Computed values

Formula & Symmetry & Case & Method & Remark & Result & experiment \\
\hline
MoReS3Se & P3m1, #156 & - & LDA & - & density of states within about 0.2 eV of the Fermi level 0.383 states/eV per atom & - \\
Bi2S3 & - & sheet, +1% biaxial strain in its plane & HSE & - & ionization energy 6.4 eV & - \\
tetragonal BaTiO3 & - & +0.5% uniaxial strain along [001] & GGA-PBE & without LO-TO splitting & top optical phonon 565 cm-1 & unstrained BaTiO3 (P4mm): highest zone-centre phonon = 515 cm⁻¹ (single crystal, Raman) \\
CsSnI3 & Pm-3m, #221 & on the lattice of CsSnBr3 & r²SCAN & - & shear modulus (Hill average) 14.28 GPa; Young's modulus (Hill average) 38.32 GPa; elastic constant C11 88.57 GPa; elastic constant C12 16.46 GPa; elastic constant C44 6.79 GPa; Poisson's ratio (Hill average) 0.342 & - \\
ordered LiCl0.75Br0.25 & Cmmm, #65 & -3% uniaxial strain along [100] & revPBE & - & volume 19 Å³/atom & - \\
TaRuRhCo & Pmmm, #47 & +3% uniaxial strain along [010] & GGA-PBEsol & - & volume 14 Å³/atom & - \\
Cr3PtB2C & Cmcm, #63 & - & GGA-PBE & - & largest spin moment on one atom 0.900 μB & - \\
LuTaO4 & P2/c, #13 & - & PET-MAD-S 1.6 (machine-learned potential) & doubtful: this method may have relaxed the cell to another structure than the given one & energy relative to the P-4m2 structure -176.8 meV/atom & - \\
Ge2Si3C3Sn2 & R3m, #160 & - & r²SCAN & doubtful: it includes the strain energy of another functional's geometry & energy of formation 0.4 eV/atom & - \\
GaBN2 & R3m, #160 & - & r²SCAN & - & mean electron mass 0.43 m_e & - \\
BiTeI & - & sheet, +1% biaxial strain in its plane & BLYP & without LO-TO splitting & top optical phonon 137 cm-1 & - \\
PbCdTe2 & P3m1, #156 & - & GGA-PBE & - & mean electron mass 0.31 m_e & - \\
KNi3F7 & Imma, #74 & - & PBE+U & - & net moment 0.0 μB/atom & - \\
ScV3As5 & P-62m, #189 & - & GGA-PBEsol & - & net moment 0.3 μB/atom & - \\
Cd2AsCl & P3m1, #156 & -3.6% biaxial strain in the (0001) plane, other dimensions held & GGA-PBE & - & theoretical band gap 0.0 eV & - \\
ordered BaZr0.5Ti0.5O3 & Pmm2, #25 & -1.5% biaxial strain in the (001) plane & MACE-MPA-0 (machine-learned potential) & - & volume 14 Å³/atom & - \\
trigonal Te & P3_121, #152 & -0.75% uniaxial strain along [11-20] & MACE-MPA-0+D3(BJ) (machine-learned potential) & doubtful: it relaxed to a cell whose proportions differ from the given one's by over 8% & lowest optical phonon at the zone centre (negative if imaginary) 69.05 cm⁻¹ & - \\
CdNi2O4 & I4_1/a, #88 & - & PET-OMat-S (machine-learned potential) & without LO-TO splitting & top optical phonon 630 cm-1 & - \\
rhombohedral BiAlO3 & - & at 2.5 GPa & GGA-PBE & - & lattice constant a 5.394 Å; lattice constant c 13.34 Å; density 8.418 g/cm³; mean distance to the nearest neighbour 1.983 Å; mean distance from the Al site to its 6 nearest neighbours 1.934 Å & BiAlO3 (R3c) at ambient pressure: a = 5.375, c = 13.391 Å (powder); BiAlO3 (perovskite, R3c) at ambient pressure: density = 8.201 g/cm³ (from unit-cell volume) \\
TlPO3 & P-42_1c, #114 & +1% uniaxial strain along [001] & PBE0@PBE & - & theoretical smallest direct gap 5.277 eV & - \\
NiAs-type NbS & P63/mmc & +3% biaxial strain in the (0001) plane & GGA-PBEsol & - & volume 16 Å³/atom & unstrained NbS (P63/mmc): volume = 15.42 Å³/atom (diffraction) \\
HfSi3N4 & P4/mmm, #123 & - & rSCAN & - & density of states within about 0.2 eV of the Fermi level 0.335 states/eV per atom & - \\
MoWTe4 & P-3m1 & - & rev-vdW-DF2 & - & lattice constant a 3.535 Å; lattice constant c 28.17 Å; density 8.608 g/cm³; mean distance to the nearest neighbour 2.734 Å & - \\
PtNi3Ge4 & Pm, #6 & +0.5% biaxial strain in the (100) plane & r²SCAN & - & density of states within about 0.2 eV of the Fermi level 0.340 states/eV per atom & - \\
ordered PdSi0.25Ge0.75 & R3, #146 & - & GGA-PBE & - & density 8.827 g/cm³; mean distance to the nearest neighbour 2.592 Å; lattice constant a 7.219 Å; lattice constant c 8.399 Å; mean distance from the Pd site to its 13 nearest neighbours 2.880 Å & - \\
rock-salt NaCl & - & +1% uniaxial strain along [001] & PET-MAD-S 1.6 (machine-learned potential) & - & volume 22 Å³/atom & unstrained NaCl (Fm-3m): volume = 22.43 Å³/atom (298 K, diffraction) \\
ZnSiCl6 & P-3, #147 & - & GGA-PBE & - & volume 25 Å³/atom & - \\
W3ReSe8 & Pmm2, #25 & - & GFN1-xTB (tight binding) & - & theoretical band gap 0.0 eV & - \\
BaCaW2O8 & I-4 & - & PET-OMAD-S (machine-learned potential) & - & volume 15 Å³/atom & - \\
BaSrNiWO6 & F-43m & -0.8% uniaxial strain along [001] & GGA-PBEsol & - & net moment 0.2 μB/atom & - \\
HCoSe2 & Cmcm & on the lattice of HFeSe2 & GGA-PBEsol & - & density of states within about 0.2 eV of the Fermi level 0.379 states/eV per atom & - \\
ordered AlSb0.25As0.75 & P-43m, #215 & - & GGA-PBE & - & bulk modulus 62 GPa & - \\